Simulation summary

r²SCAN predicts that RuB$_2$ (R$\bar{3}$m, #166) has an atomic volume of 8.9 A^3/atom. In experiments on RuB2 (Pmmn), the volume is 8.97 Å³/atom (diffraction).